B3LYP gives As3Ga2In2Sb (space group R3m) (+1.5% uniaxial deformation along [0001]) a calculated E_gap of 0.00 eV. GFN1-xTB (tight binding) predicts that CuAgCl2 (space group P-4m2) (at 2 GPa) (remark: doubtful: it relaxed to a cell whose proportions differ from the given one's by over 8%) has a mean atomic volume of 23.0 Å^3/atom. DFT-PBEsol predicts that GaN4Sc2Y (space group Cm) (at the lattice parameters of YSc2InN4) has a hole effective mass (harmonic mean over directions) of 0.642 m₀. DFT-PBEsol gives Zn4SSe2Te (space group Pm) (remark: doubtful) a relative permittivity ε_r (electronic contribution, averaged over directions) of 7.465. DFT-PBEsol predicts that ordered NaCl0.8Br0.2 (space group R-3m) (under biaxial strain of -1.2% in the (11-20) plane) has an E(ε) − E(0) of 1.014 meV per atom and an average in-plane normal stress (+ tensile, − compressive) of -0.594 GPa. DFT-PBE gives NbO4Ti (space group P-4m2) a magnetic moment per atom of 0.16 μ_B/atom. DFT-PBEsol gives ZrTiCo2Sb2 (space group P-4m2) an elastic stiffness constant C13 of 83.22 GPa, an elastic stiffness constant C33 of 289.8 GPa, an elastic stiffness constant C44 of 69.04 GPa, a Poisson's ratio ν_H in the Hill approximation of 0.271, a v_L (polycrystal) of 5.725 km/s and a transverse acoustic velocity v_T in polycrystalline form of 3.208 km/s. LDA (VWN) predicts that a freestanding sheet of GeSSe (isotropic in-plane strain of +1.5%) (remark: doubtful: the gap is so narrow that the bands may be crossed or inverted) has a calculated lowest direct bandgap of 0.621 eV. DFT-PBEsol predicts that cubic cadmium selenide (space group F-43m) has a mean atomic volume of 28.2 Å^3/atom. In experiments on CdSe (P63mc), the volume is 28.05 Å³/atom (diffraction). DFT-PBEsol gives Mn3PtF8 (space group P-42m) (on the lattice of Mn3NiF8) a largest local spin magnetic moment μ_spin of 4.446 μ_B. vdW-DF predicts that Ir3O8Rh (space group Cmmm) (under biaxial strain of +2% in the (001) plane) has an electronic DOS in a window of about ±0.4 eV centered on the Fermi energy of 0.550 states/eV per atom, an E(ε) − E(0) of 10.71 meV per atom and an average in-plane normal stress (+ tensile, − compressive) of 7.387 GPa. DFT-PBE predicts that orthorhombic sodium hydroxide (at p = 1.5 GPa) has a unit-cell edge length a of 3.404 Å, a lattice parameter b of 10.94 Å, a cell length c of 3.386 Å, a density of 2.106 g/cm^3, a mean distance to the closest neighbouring atom of 1.419 Å and a shortest O–neighbor distance in the first coordination shell of 0.973 Å. Experimentally, NaOH (Cmcm) at ambient pressure has a density of 2.03 g/cm³. Experimentally, NaOH (alpha, orthorhombic, Cmcm) has a = 3.404 Å (300 K, Cmcm setting, synchrotron powder X-ray diffraction, on the paper's own axes).